Computed values

Formula & Symmetry & System & Method & Remark & Result & measured \\
\hline
Pb2ZrTiO6 & Cm & - & GGA-PBE & - & lattice parameter a 6.057 angstrom; unit cell dimension b 5.851 angstrom; lattice parameter c 8.012 angstrom; density ρ 7.597 g/cm3; avg. NN distance r_NN 2.026 angstrom; interaxial angle β in the conventional cell 90.13 degrees & - \\
B₂Cl₈Mg & P3̄m1 & - & PBE0@PBE & - & computed lowest direct band-gap energy E_dir 5.735 eV & - \\
ordered Ge₂.₅Si₀.₅N₄ & F4̄3m & uniaxial [111] strain of +4.5%, laterally clamped & PBE+D3(BJ) & doubtful & hole conductivity effective mass (directional harmonic mean) 1.039 m₀ & - \\
AlAsGa₃P₃ & R3m & +2% equibiaxial strain in (0001) & PET-OMAD-S+D3(BJ) (machine-learned potential) & - & volume 20.8 Å³ per atom & - \\
paraelectric LiNbO₃ & - & -0.5% equibiaxial strain in (0001) & GGA-PBE & - & ε_⊥ (normal to the (0001) plane) 0.368 % & - \\
GeSi₂ & P3m1 & - & HSE & - & computed energy gap 1.11 eV & - \\
BaO₆PbTi₂ & Amm2 & - & AM05 & - & volume 12.6 Å³ per atom & - \\
OSb₄Se₄Te & Cm & under biaxial strain of -1.5% in the (100) plane, other dimensions fixed & PBE+D3(BJ) & - & avg. NN distance r_NN 2.633 angstrom; shortest Te nearest-neighbour distance 2.929 angstrom; longest Te bond length in the first coordination shell 3.401 angstrom & - \\
hcp Al & P6₃/mmc & - & SCAN & - & volume 16.4 Å³ per atom & Al (Fm-3m): volume 16.60 Å³/atom (diffraction) \\
PbRu₄Si₃ & R3 & - & GGA-PBEsol & - & volume 14.4 Å³ per atom & - \\
zinc blende MgS & - & uniaxially strained by +1.5% along [111] & PBE+D3(BJ) & doubtful: the differences between the cells may be largely numerical noise or rounding & lowest optical phonon frequency at Γ (imaginary shown as negative) 341.1 1/cm & - \\
CoNiGeSi & Pmn21 & -1.2% biaxial strain in the (001) plane & GGA-PBEsol & - & electronic density of states near the Fermi level (within about 0.2 eV) 0.394 states/eV per atom & - \\